DFT results

formula, space group, system, measured, method, remark, computed band gap [eV]
NiCo₃Mn₄, P4/mmm, -, -, HSE06 hybrid DFT, doubtful: the cell isn't fully relaxed, 0.0
AlIn₂PAs₂, Cm, -, -, M06-SX, -, 1.6
B3 magnesium telluride, -, -, band gap 3.6 eV, LAK, -, 3.3
PtMo₂Ti₃, P4/mmm, under an applied pressure of 6 GPa, -, HISS, -, 0.0